Within PET-MAD-S 1.6 (machine-learned potential), Al1 N4 Sc2 Y1 in Cm is found to have a heat of formation of -1.85 eV atom⁻¹.
A sheet of Mo1 Se1 Te1 (biaxial in-plane strain ε = +1.5%) was studied in PBEsol (remark: doubtful: the gap is so narrow that the bands may be crossed or inverted), where its theoretical E_g^dir equals 0.261 eV.
Within r2SCAN, Mo1 P1 in P6̄m2 (under biaxial strain of -0.8% in the (0001) plane) is found to have a density of states within about 0.2 eV of the Fermi energy of 0.361 states/eV per atom, an average band velocity magnitude at E_F of 6.553 10⁵ m/s, an energy difference ΔE with respect to the unstrained lattice of 2.317 meV per atom and a mean in-plane normal stress in the tension-positive convention of -3.222 GPa.
Within r2SCAN, Hf4ZrCN4 in Imm2 (-2.4% biaxial strain in the (001) plane) is found to have a density of states within about 0.2 eV of the Fermi energy of 0.264 states/eV per atom and a mean in-plane normal stress in the tension-positive convention of -14.80 GPa.
Fe2 O3 in R3̄c (under biaxial strain of -3% in the (0001) plane) was studied in revPBE, where its net spin moment equals 0.40 μ_B/atom. Experimentally, unstrained Fe2 O3 (α (hematite), R-3c) has a saturation moment per atom of 0.002 μB (in a saturating field, along perpendicular to [111], weak ferromagnetic moment of canted antiferromagnet).
Within r2SCAN, rock-salt HfN in Fm-3m is found to have an atomic volume of 11.5 Å³ per atom. Experimentally, it has a volume of 11.53 Å³/atom (diffraction).
Within PBE, C2 Mn1 Tm2 in P4/mbm is found to have an atomic volume of 13.8 Å³ per atom.
A sheet of Ga1 Te1 (+1% in-plane uniaxial strain perpendicular to the shortest lattice vector) was studied in PBEsol+D3, where its CBM depth below vacuum equals 3.58 eV.
Cl4 Cs1 La1 in R3̄m (external pressure of 3 GPa) was studied in WC, where its theoretical E_g^dir equals 4.309 eV.
Within PBEsol, Ge1 N2 O1 Si1 in P2₁ (under biaxial strain of -2.4% in the (001) plane) is found to have a directionally averaged hole effective mass (harmonic mean) of 1.676 m_e, an energy difference ΔE with respect to the unstrained lattice of 11.45 meV per atom and a mean in-plane normal stress in the tension-positive convention of -5.891 GPa.
S4 Se3 Zn7 in R3m was studied in PBEsol, where its atomic volume equals 20.6 Å³ per atom.
MgNiTe4 in P21/c was studied in PBEsol, where its heat of formation equals -0.33 eV atom⁻¹.
Co1 Fe1 Ni1 in I4mm was studied in PBE, where its Drude plasma energy ħω_p along the c axis equals 5.795 eV, its ⟨ρλ⟩ (orientational average) equals 6.619 10⁻¹⁶ Ω m², its ρ_0λ within the basal plane equals 6.040 10⁻¹⁶ Ω m² and its ρλ along the c-axis equals 8.188 10⁻¹⁶ Ω m².
Within LDA, Mn1 Te2 Zn1 in Pmmm is found to have a net spin moment of 0.00 μ_B/atom.
Cd1 Gd1 Hg1 Pt1 in F4̄3m was studied in PBEsol+U, where its atomic volume equals 20.6 Å³ per atom.
ordered In₀.₅Ga₀.₅N in P3m1 (sheared by +3.6% between the [0001] and [11̄00] axes) was studied in GFN1-xTB (tight binding) (remark: without LO-TO splitting), where its highest optical phonon frequency at Γ equals 465 1/cm.
Within MACE-MPA-0 (machine-learned potential), Hf1 Sb6 Sr1 in Cm (external pressure of 1.5 GPa) is found to have an atomic volume of 27.5 Å³ per atom.
Ag1 Al2 Co2 in R3̄m was studied in PET-OMat-S (machine-learned potential), where its G_H equals 48.03 GPa, its E_VRH equals 127.6 GPa, its c11 equals 182.3 GPa, its c12 equals 106.5 GPa, its c13 equals 71.97 GPa and its c33 equals 251.8 GPa.
Within AM05, a sheet of Cl4 F2 Zr3 (+1.5% in-plane uniaxial strain perpendicular to the shortest lattice vector) is found to have a valence band maximum below the vacuum level of 3.98 eV.
Nb1 O4 Zr1 in P2₁ was studied in PBE, where its theoretical E_g equals 0.00 eV.
Within PBEsol, Co4 Cr1 Fe1 Ge2 in R3̄m (biaxially strained by +2% in the (0001) plane, cell otherwise fixed) is found to have a theoretical E_g of 0.00 eV.
Ag3 K2 Na3 Se4 in Cm (under biaxial strain of +2% in the (001) plane) was studied in PBE, where its energy difference ΔE with respect to the unstrained lattice equals 2.851 meV per atom and its mean in-plane normal stress in the tension-positive convention equals 0.816 GPa.
lonsdaleite Si (under biaxial strain of -1.5% in the (0001) plane) was studied in PBEsol, where its energy difference ΔE with respect to the unstrained lattice equals 6.607 meV per atom and its mean in-plane normal stress in the tension-positive convention equals -3.538 GPa.
Ga1 N3 Sc2 in P3̄m1 (uniaxial strain ε = -2.4% along [112̄0]) was studied in PET-MAD-S 1.6 (machine-learned potential), where its atomic volume equals 10.5 Å³ per atom.
Br2 Fe1 in P4₂/mnm was studied in rev-vdW-DF2 (remark: not the ground state; without LO-TO splitting), where its highest optical phonon frequency at Γ equals 193 1/cm.
Within SCAN, Pt1 Se4 V1 in P2/m (external pressure of 6 GPa) is found to have a density of states within about 0.2 eV of the Fermi energy of 0.450 states/eV per atom, a spin polarization near E_F of 44.40 % and a highest spin moment of any atom of 1.602 μB.
Within HSE06, Sc8AlInN10 in P2/m (+4.5% biaxial strain in the (001) plane) (remark: doubtful: the step to a band edge, which was taken from another method's bands, may not hold here) is found to have a theoretical E_g^dir of 1.276 eV.
A sheet of Bi2 Mn1 Se4 was studied in HSE06, where its CBM depth below vacuum equals 4.30 eV.
Within PBE, Te1 Yb1 in Fm3̄m (remark: doubtful) is found to have a unit-cell edge length a of 6.349 Å and a ⟨d_NN⟩ of 3.175 Å. In the lab, it shows a = 6.36 Å.
Within MACE-MPA-0 (machine-learned potential), In2Ga3Sb5 in R3m is found to have a G_H of 21.44 GPa, an E_VRH of 55.55 GPa, a c11 of 79.14 GPa, a c12 of 29.63 GPa, a c13 of 25.55 GPa and a c33 of 87.51 GPa.
Li1 O1 Rb1 S1 in P3m1 was studied in PBE, where its atomic volume equals 23.5 Å³ per atom.
O3 Sn1 Zn1 in R3m (under biaxial strain of +1.2% in the (0001) plane) was studied in r2SCAN+rVV10, where its theoretical E_g^dir equals 0.469 eV. In experiments on unstrained O3 Sn1 Zn1 (R-3), the band gap is 3.7 eV (powder, optical absorption).